Compound; Space group; Case; Theory; Atomic volume [Å³/atom]; experimental value
Zn4Sn3GeN8; P1; 15 GPa; PET-OMat-S+D3(BJ) (machine-learned potential); 12.0; -
Cu2ZnIn2S5; Cm; -; SevenNet-0 (machine-learned potential); 21.4; -
ordered Cd0.75Hg0.25Se; R3m; -; r²SCAN; 29.0; -
Ga2O3; Pbcn; -; PBEsol; 9.4; Ga2O3 (C2/m): volume 10.44 Å³/atom (273 K, diffraction)
SrMg5N2Sb2; I4/mmm; -; PET-OMat-S+D3(BJ) (machine-learned potential); 18.0; -
Sr2AuO4; I4/mmm; -; r2SCAN+rVV10; 14.6; -
AlGa2NAs2; Imm2; uniaxial strain ε = +2.25% along [100]; GAM; 19.6; -
magnesium cadmium zinc telluride Mg2CdZn3Te6; P3m1; -; r²SCAN; 31.3; -
ZnSbP; P3m1; -; r2SCAN+rVV10; 19.8; -
zinc-blende ZnS; F-43m; +1% biaxial strain in the (111) plane; MS-PBEl; 20.5; unstrained ZnS (F-43m): volume 20.51 Å³/atom (diffraction)
Ir-Ga-Al compound IrGaAl2; Cmcm; -; PBEsol; 15.2; -
indium aluminum gallium selenide In2AlGaSe6; P1; 8 GPa; r²SCAN; 23.3; -
Ti6Ga2N; P-3m1; -; r²SCAN; 14.7; -
AlSbO4; Cmmm; -; PBEsol; 10.3; -
Zn2Cd2SeS2Te; Cm; -; HISS; 25.2; -
hafnium copper arsenide Hf2CuAs4; P-4m2; -; LDA; 17.5; -
InAl3P2SbAs; Amm2; 3 GPa; PET-MAD-S 1.6 (machine-learned potential); 23.4; -
InAl4N2P3; R3m; -; vdW-DF3-opt2; 17.4; -
radium oxide RaO; P63/mmc; -; r²SCAN; 22.7; -
ordered GaP0.6As0.4; I-4m2; -; PBEsol; 21.1; -
Ge2Si; P-3m1; -; PBEsol; 21.8; -
chalcopyrite ZnSiAs2; I-42d; 2 GPa; HSE06; 21.1; -
Ta2MoVS8; Pmm2; -; r2SCAN+D3(BJ); 18.7; -
SrMg2H6; P4/mmm; at 4 GPa; r²SCAN; 11.7; -
lithium cadmium antimonide LiCdSb; P63mc; -; PET-OMat-S (machine-learned potential); 25.2; -
W-Al compound WAl5; R32; uniaxial strain ε = +1.2% along [1-100]; HISS; 15.1; -
Na2MoO2S2; C2/c; -; r²SCAN; 21.0; -
ZnSiO3; R3c; -; HSE06; 8.4; ZnSiO3 (C2/c): volume 11.05 Å³/atom (diffraction)
mercury telluride HgTe; F-43m; -; SCAN; 34.1; volume 33.85 Å³/atom (diffraction)
Ga3Al2P3As2; Imm2; -; r²SCAN; 21.3; -
La-Li-Zn-Al compound LaLiZn2Al; Imm2; -; r²SCAN; 20.3; -
Pb4S2SeTe; I-4m2; 0.5 GPa; PBEsol; 28.2; -